DFT results

BiCaBaF7 [#14] by r2SCAN+rVV10 => shear modulus G 21 GPa, Young's modulus of elasticity 56 GPa
Ni3Fe2 [#123] by DFT-r2SCAN => density ρ 8.67 g/cm³, decomposition energy ΔEd (compound minus competing phases) 1 meV per atom, cohesive energy (E_coh) 4.77 eV atom⁻¹, density of states at the Fermi level 0.55 per eV per atom
Ta8Ni2O15 [#15] by DFT-r2SCAN => compression modulus 201 GPa
CaSb2O6 [Pbcn] by DFT-HSE06 => formation enthalpy -1.77 eV atom⁻¹
MgHgCd2Se4 [I-42m] by r2SCAN+rVV10 => cell volume per atom 27.9 Å3/atom
Ca4AsCl5 [#12] by diffusion Monte Carlo on cohesion (with LDA's fixed nodes) => atomisation energy per atom calculated with diffusion QMC 4.15 eV atom⁻¹
AlScCO [#166] by DFT-r2SCAN => density ρ 3.58 g/cm³, decomposition energy ΔEd (compound minus competing phases) 15 meV per atom, cohesive energy (E_coh) 6.43 eV atom⁻¹
CdTe by r2SCAN+rVV10 => theoretical min. direct gap 1.17 eV; vs measured: band gap = 1.45 eV (cubic)
SiO2 [Cm], (100) surface by DFT-r2SCAN (remark: may be polar) => surface energy σ 1.29 J/m2; vs measured: SiO2 (phase not stated): mean surface energy = 0.287 J/m² (surface free energy in vacuo)
normal spinel Al2MgO4 by the RPA on the volume (on r2SCAN's orbitals) => equilibrium volume V0 within the random phase approximation (RPA) 9.51 Å3/atom; vs measured: volume = 9.87 Å³/atom (diffraction)
Ti3FeKO8 [#8] by spin-polarised G0W0 from HSE06 (with PBEsol+U's spin-orbit coupling added) => exchange splitting of the conduction band minimum from G0W0 on top of HSE06 including spin-orbit coupling 0.00 eV, HSE06+G0W0 band gap with spin-orbit coupling 4.45 eV, E(lowest empty d) − E_CBM (G₀W₀/HSE06 + SOC) 0.00 eV
AuTh3C [#63] by DFT-r2SCAN => density ρ 12.16 g/cm³, decomposition energy ΔEd (compound minus competing phases) -18 meV per atom, cohesive energy (E_coh) 6.28 eV atom⁻¹, density of states at the Fermi level 0.74 per eV per atom
zinc-blende AlP [F-43m] by G0W0 from HSE06 => lowest direct QP gap from one-shot GW starting from HSE06 4.61 eV, smallest vertical gap relative to the band gap Eg, both from HSE06-based G₀W₀ 1.76 eV; vs measured: smallest direct gap = 3.62 eV (zincblende, 300 K, excitonic gap, photoluminescence)
Bi3SbO7 [#2] by r2SCANh => theoretical bandgap energy 3.60 eV; vs measured: band gap = 2.71 eV (powder, UV-vis diffuse reflectance)
HfZnN2 [#156] by DFT-HSE06 => theoretical min. direct gap 3.73 eV
Fe3MnBi4O12 [#1] by r2SCAN+U => shear modulus G 40 GPa, Young's modulus of elasticity 100 GPa
α-AlLiO2, gap: G0W0, wavelength: 150, thickness: 500 by r2SCAN with independent particles and G0W0's gap => spread of the absorption onset energy E_onset between polarisations 0.02 eV, optical absorption coefficient α at 150 nm 0.00 per μm, maximum theoretical power conversion efficiency (PCE) of a solar absorber layer 500 nm thick 0.0 %, high-frequency dielectric constant ε∞ in the independent-particle approximation 2.62, Abbe number 114.1
CuSbSe [Pnma] by optB86b-vdW => net spin moment 0.00 μ_B/atom
LiBH3 [#12] by DFT-r2SCAN => cell volume per atom 7.2 Å3/atom
Ca3Ni2O7 [Cmc21] by DFT-r2SCAN => cell volume per atom 10.8 Å3/atom
AlZnAsSe [#160] by DFT-r2SCAN => cell volume per atom 22.8 Å3/atom
sulvanite Cu3VS4 [P-43m], (100) surface by DFT-r2SCAN => VBM depth below vacuum 4.55 eV
Bi2Pb4Te7 [#166] by DFT-r2SCAN => formation enthalpy -0.41 eV atom⁻¹
GaY3Te2 [#12] by DFT-r2SCAN => net spin moment 0.00 μ_B/atom
HfAl4C4 [P-3m1] by DFT-r2SCAN => compression modulus 188 GPa
D022 TaPd3 [I4/mmm], (001) surface by DFT-r2SCAN => surface energy σ 2.14 J/m2
spinel Rh2MnO4 by spin-polarised G0W0 from HSE06 => height of the lowest empty d state above the conduction band bottom from one-shot GW on top of HSE06 0.00 eV
MnLaSi2 [#63] by DFT-r2SCAN => density ρ 5.29 g/cm³, decomposition energy ΔEd (compound minus competing phases) -2 meV per atom, cohesive energy (E_coh) 4.78 eV atom⁻¹, density of states at the Fermi level 0.38 per eV per atom
Co3Nb2Si Laves phase by DFT-r2SCAN => density ρ 8.60 g/cm³, decomposition energy ΔEd (compound minus competing phases) 33 meV per atom, cohesive energy (E_coh) 5.64 eV atom⁻¹, density of states at the Fermi level 0.98 per eV per atom
Ca3As2P [P-62m], (11-20) surface by DFT-r2SCAN => surface energy σ 0.78 J/m2
Al2Sr3Ge2 [#71], (001) surface by DFT-r2SCAN => surface energy σ 0.44 J/m2
ZrAsTe [Immm], (010) surface by r2SCAN+rVV10 => surface energy σ 0.58 J/m2